According to r2SCAN, AlGaO$_3$ (Cm) has a density of 3.645 g/cm3, an average nearest-neighbor distance of 1.783 angstrom, a unit-cell edge length a of 8.379 angstrom, a length of lattice vector b of 5.408 angstrom, a c-axis lattice parameter of 2.910 angstrom and a β angle of the conventional unit cell of 90.02 deg.
At the r2SCAN level, PbGe$_2$ (Imm2) shows a density of 6.815 g/cm3, an average nearest-neighbor distance of 2.562 angstrom, a unit-cell edge length a of 4.303 angstrom, a length of lattice vector b of 12.96 angstrom, a c-axis lattice parameter of 6.158 angstrom and an average of the 4 shortest interatomic distances from the Pb site of 2.728 angstrom.
At the r2SCAN level, PtRh (P4/nmm) shows a density of 16.99 g/cm3, an average nearest-neighbor distance of 2.688 angstrom, a unit-cell edge length a of 2.733 angstrom, a c-axis lattice parameter of 7.799 angstrom and an average of the 12 shortest interatomic distances from the Rh site of 2.710 angstrom.
According to r2SCAN, Ta2Pb (Cmcm) has a density of 16.05 g/cm3, an average nearest-neighbor distance of 2.895 angstrom, a unit-cell edge length a of 3.625 angstrom, a length of lattice vector b of 13.71 angstrom, a c-axis lattice parameter of 4.739 angstrom and an average first-shell bond length around the Ta site of 3.079 angstrom.
At the r2SCAN level, AlIn$_3$PSb$_3$ (R3m) shows a density of 5.101 g/cm3, an average nearest-neighbor distance of 2.655 angstrom, a unit-cell edge length a of 4.455 angstrom, a c-axis lattice parameter of 43.62 angstrom and an average of the 4 shortest interatomic distances from the In site of 2.765 angstrom.
According to HSE06, VCs$_2$I$_3$F (Immm) has a density of 4.522 g/cm3, an average nearest-neighbor distance of 2.952 angstrom, a unit-cell edge length a of 4.307 angstrom, a length of lattice vector b of 6.169 angstrom, a c-axis lattice parameter of 19.81 angstrom and an average of the 7 shortest interatomic distances from the Cs site of 3.777 angstrom.
At the r2SCAN level, In$_4$Sr$_3$O$_9$ (R32) shows a density of 6.130 g/cm3, an average nearest-neighbor distance of 2.211 angstrom, a unit-cell edge length a of 5.789 angstrom, a c-axis lattice parameter of 24.25 angstrom and an average bond length from Sr to its 3 closest atoms of 2.495 angstrom.
As measured, TiYSi (P4/nmm) has a = 4.029 Å (powder X-ray diffraction). At the r2SCAN level, TiYSi (P4/nmm) shows a density of 4.429 g/cm3, an average nearest-neighbor distance of 2.789 angstrom, a unit-cell edge length a of 4.044 angstrom, a c-axis lattice parameter of 7.558 angstrom and an average of the 4 shortest interatomic distances from the Ti site of 2.696 angstrom.
At the r2SCAN level, InGa3Al2P4As2 (Cm) shows a density of 4.096 g/cm3, an average nearest-neighbor distance of 2.389 angstrom, a unit-cell edge length a of 20.57 angstrom, a length of lattice vector b of 3.966 angstrom, a c-axis lattice parameter of 6.869 angstrom and a β angle of the conventional unit cell of 109.5 deg.
According to r2SCAN, ordered HgS$_{0.25}$Te$_{0.75}$ (Amm2) has a density of 7.649 g/cm3, a unit-cell edge length a of 4.540 angstrom, a length of lattice vector b of 9.101 angstrom and an average of the 4 shortest interatomic distances from the Hg site of 2.782 angstrom.
According to HSE06, PbCuY$_3$S$_7$ (P6$_3$) has a density of 4.877 g/cm3, an average nearest-neighbor distance of 2.454 angstrom, a unit-cell edge length a of 9.727 angstrom, a c-axis lattice parameter of 6.333 angstrom and an average of the 4 shortest interatomic distances from the Pb site of 2.477 angstrom.
At the PBEsol level, CuRhIn$_4$ (I422) shows a density of 9.066 g/cm3, an average nearest-neighbor distance of 2.748 angstrom, a unit-cell edge length a of 6.538 angstrom, a c-axis lattice parameter of 5.363 angstrom and an average of the 15 shortest interatomic distances from the In site of 3.200 angstrom.
At the r2SCAN level, Hg$_2$NiRh (P4/mmm) shows a density of 14.58 g/cm3, an average nearest-neighbor distance of 2.752 angstrom, a unit-cell edge length a of 4.445 angstrom, a c-axis lattice parameter of 3.244 angstrom and an average of the 8 shortest interatomic distances from the Hg site of 2.752 angstrom.
At the r2SCAN level, PtIr$_2$Cr$_3$Zr$_6$ (Cmmm) shows a density of 10.02 g/cm3, an average nearest-neighbor distance of 2.829 angstrom, a unit-cell edge length a of 4.658 angstrom, a length of lattice vector b of 13.97 angstrom, a c-axis lattice parameter of 6.531 angstrom and an average bond length from Pt to its 14 closest atoms of 3.043 angstrom.
At the PBEsol level, Ta2TiNi (P4mm) shows a density of 12.54 g/cm3, an average nearest-neighbor distance of 2.644 angstrom, a unit-cell edge length a of 2.833 angstrom, a c-axis lattice parameter of 7.728 angstrom and an average of the 13 shortest interatomic distances from the Ta site of 2.936 angstrom.
According to rVV10, TaV3S4Se4 (P3m1) has a density of 5.395 g/cm3, an average nearest-neighbor distance of 2.487 angstrom, a unit-cell edge length a of 3.333 angstrom, a c-axis lattice parameter of 24.89 angstrom and an average of the 6 shortest interatomic distances from the V site of 2.450 angstrom.